formula; symmetry; system; method; bulk elastic modulus [GPa]; measured
Tl3AsS3; No. 160; -; r2SCAN+rVV10; 26; -
Nb2PbC; P-3m1; -; r2SCAN; 76; -
HgAgTlTe2; No. 62; -; r2SCAN+rVV10; 33; -
cesium tetrafluoroaurate; No. 71; -; r2SCAN; 22; -
CoVB2; No. 62; -; r2SCAN; 287; -
yttrium borate; No. 62; -; r2SCAN; 132; YBO3 (monoclinic pseudo-vaterite, C2/c): bulk modulus = 164 GPa (high-pressure powder XRD)
VTiN2; No. 166; no spin; PBE; 296; -
TlZn4As3; No. 123; -; r2SCAN+rVV10; 47; -
BeCr2B2; No. 127; -; r2SCAN; 267; -
MnCrGeO6; P42nm; -; r2SCAN+U; 253; -
GdLiSi; No. 189; -; r2SCAN; 62; -
sodium manganese dioxide; No. 63; -; r2SCAN+U; 103; -
ZnCeF6; No. 148; -; r2SCAN+U; 11; -
YNiP; P63/mmc; -; r2SCAN; 132; -
LaLi3P2; No. 164; -; r2SCAN; 59; -
niobium nitride; No. 189; -; r2SCAN; 300; NbN (hexagonal epsilon-NbN, P63/mmc): bulk modulus = 360 GPa (powder, synchrotron XRD in diamond-anvil cell)